Computed values

1. Pb2ZnS2Te (I4mm), at 4.5 GPa: DFT (PBE) density of electronic states g(E) within roughly 0.2 eV on either side of the Fermi level 0.215 states/eV per atom
2. ordered Si0.5Ge0.5 (P3m1), 2 GPa: DFT (PBEsol) (remark: without LO-TO splitting) maximum zone-center phonon frequency (no LO-TO splitting) 488 cm⁻¹ [lab value: Si0.5Ge0.5 (diamond-type random alloy, Fd-3m): highest zone-centre phonon 490 cm⁻¹ (film, 300 K, Raman scattering)]
3. ordered Ga0.5Al0.5P (P-4m2), under biaxial strain of -0.5% in the (001) plane: TASK harmonic mean of the directional hole effective masses 0.313 m0
4. KScO2 (R-3m), under uniaxial strain of -1.5% in the [1-100] direction: DFT (PBEsol) E_strain 2.114 meV atom⁻¹, uniaxial stress (tension positive) -3.136 GPa